- Ag₇Au₂ [P-31m, no. 162]: r²SCAN calculated E_gap 0.0 eV
- CrF₃ [R-3c, no. 167]: PBE0 calculated E_gap 6.0 eV
- ordered Mg₀.₅Zn₀.₅Te [P-4m2, no. 115]: HSE calculated E_gap 2.5 eV
- HgO₄S [Pmn2₁, no. 31]: r²SCANh calculated E_gap 2.9 eV [observed: band gap = 4.13 eV (298 K, UV-Vis-NIR transmittance)]